Computed values

r²SCAN+rVV10 gives Na3SbS4 in I-43m a mean atomic volume of 22.5 Å³ per atom. In experiments on Na3SbS4 (P-421c), the volume is 23.39 Å³/atom (diffraction).